compound & symmetry & system & method & calculated band gap [eV] & measured \\
\hline
AgCa2NaBr6 & R3 & - & DSH & 6.32 & - \\
Ga2AgAsSe2 & I-4m2 & - & hybrid DFT (HSE06) & 0.89 & - \\
ordered AlP0.5As0.5 & R-3m & biaxially strained by +0.8% in the (0001) plane & hybrid DFT (HSE06) & 0.00 & - \\
ordered In0.25Ga0.25Al0.5Sb & Amm2 & - & hybrid DFT (HSE06) & 0.83 & - \\
Al5Cu & P-3m1 & with the lattice vectors of AgAl5 & hybrid DFT (HSE06) & 0.00 & - \\
Co3Cr & Pm-3m & - & DFT-LDA & 0.00 & - \\
ScTe & P4/nmm & - & DFT (r2SCAN) & 0.00 & - \\
InNbO4 & F-43m & - & hybrid DFT (HSE06) & 6.02 & - \\
YBiO2S & P3m1 & - & TASK & 3.54 & - \\
SnTe & P63/mmc & - & hybrid DFT (HSE06) & 0.61 & SnTe (Fm-3m): band gap 0.18 eV \\
Cs3Li3P2 & R-3m & on the lattice of Cs3Li3As2 & SCAN+rVV10 & 1.58 & - \\
TaZnNi & P63/mmc & - & DFT (r2SCAN) & 0.00 & - \\
ordered In0.5Al0.25Ga0.25Se & C2 & with the lattice vectors of In2AlGaS4 & sX-LDA & 0.29 & - \\
SrInAlTeSe3 & Aem2 & - & hybrid DFT (HSE06) & 2.13 & - \\
InHf3 & Pm-3n & - & hybrid DFT (HSE06) & 0.00 & - \\
CdZnSe2 & P-4m2 & - & DFT (PBEsol) & 0.71 & CdZnSe2 (alloy, F-43m): band gap 2.1 eV (experimental value quoted from Adachi's 2009 compilation) \\